Task: estimate the r2SCAN+rVV10 result for Mg6AsP3 (Ia-3).
Answer: B0 61 GPa

Q: What does r²SCAN give for Sc3Hf4TaN8 (R-3m)?
A: The B0 is 261 GPa.

Q: What does r2SCAN+U give for V2O5 (P2_12_12_1)?
A: The B0 is 33 GPa.
When V2O5 (Pmmn) is measured, the bulk modulus is 50 GPa.

Q: What does r²SCAN give for HfTiO4 (P2_1/c)?
A: The B0 is 117 GPa.
In experiments on HfTiO4 (columbite-type (alpha-PbO2), disordered cations, Pbcn), the bulk modulus is 147 GPa (ceramic, 300 K, high-pressure x-ray diffraction).

Q: What does r2SCAN+U give for CoHf(BO3)2 (R-3)?
A: The B0 is 166 GPa.

Task: estimate the r2SCAN+rVV10 result for PoO(TeO3) (Pnma).
Answer: B0 59 GPa

Q: What does r2SCAN+rVV10 give for NbTe2I2 (P-1)?
A: The B0 is 22 GPa.

Task: estimate the r2SCAN+rVV10 result for cubic GeTe (Fm-3m).
Answer: B0 54 GPa
Experimentally, GeTe (R3m) has a bulk modulus of 36.7 GPa (resonant ultrasound spectroscopy at room temperature).

Q: What does r²SCAN give for Ho5Sc3Ir2Al2 (F-43m)?
A: The B0 is 77 GPa.

Task: estimate the r²SCAN result for Cu3AsTe4 (Pmn2_1).
Answer: B0 56 GPa

Task: estimate the r²SCAN result for KCuSc2S4 (Cmcm).
Answer: B0 65 GPa

Task: estimate the r²SCAN result for CaRuAl2 (Cmcm).
Answer: B0 55 GPa

Task: estimate the r²SCAN result for HfZr3C2 (P-3m1).
Answer: B0 124 GPa

Q: What does r2SCAN+rVV10 give for TlSnNb2S4 (P-6m2)?
A: The B0 is 79 GPa.

Q: What does r2SCAN+rVV10 give for CdGeI4 (P-3m1)?
A: The B0 is 19 GPa.

Q: What does r²SCAN give for (H3O)LiSO4 (Pna2_1)?
A: The B0 is 35 GPa.

Q: What does r2SCAN+rVV10 give for MgZnGe2AsP3 (P1)?
A: The B0 is 76 GPa.

Task: estimate the r2SCAN+U result for Cr2W2O9 (R-3c).
Answer: B0 204 GPa

Task: estimate the r2SCAN+rVV10 result for Cu7Sn6Bi3 (R-3m).
Answer: B0 83 GPa

Task: estimate the r2SCAN+U result for Rb3Mo2O8 (C2/c).
Answer: B0 20 GPa

Q: What does r²SCAN give for Cu2HgSnSe3S (Cm)?
A: The B0 is 62 GPa.

Task: estimate the r2SCAN+rVV10 result for Ba2Pr2Bi3 (R-3m).
Answer: B0 21 GPa

Task: estimate the r2SCAN+rVV10 result for CsBiHf2S6 (C2/m).
Answer: B0 26 GPa

Q: What does r²SCAN give for luzonite-type Ga3AlAs4?
A: The B0 is 73 GPa.